GFN1-xTB (tight binding) gives ordered InP0.5As0.5 (Pmn21, No. 31) a volume of 27.3 Å³/atom. PET-MAD-S 1.6 (machine-learned potential) gives AgAl (R-3m, No. 166) a volume of 16.5 Å³/atom. SevenNet-0 (machine-learned potential) gives Zr3Ti2N5 (C2/m) a volume of 11.3 Å³/atom. r2SCAN meta-GGA gives Ag3Au2CuSn6 (R-3, No. 148) a volume of 22.4 Å³/atom. PET-OMAD-S (machine-learned potential) gives Ta3WC4 (Pm-3m, No. 221) a volume of 10.8 Å³/atom. PET-MAD-S 1.6+D3(BJ) (machine-learned potential) predicts that HfPtSe4 (C2/m, No. 12) has a volume of 23.5 Å³/atom. GGA-PBEsol predicts that Cu2InAlO4 (P-3m1, No. 164) has a volume of 11.7 Å³/atom. GGA-PBE gives LiNbO3-type LiTaO3 a volume of 10.8 Å³/atom. Experimentally, it has a volume of 10.56 Å³/atom (diffraction). GGA-PBEsol gives lacunar spinel Mo4GaS8 (F-43m, No. 216) a volume of 17.4 Å³/atom. As measured, it has a volume of 17.77 Å³/atom (diffraction). GGA-PBEsol predicts that In3Al2N5 (Cm) has a volume of 13.3 Å³/atom. GGA-PBEsol predicts that Zr4CAs4 (I4/mmm, No. 139) has a volume of 25.8 Å³/atom. GGA-PBEsol predicts that Ga4LuIn3O12 (R3, No. 146) has a volume of 11.6 Å³/atom.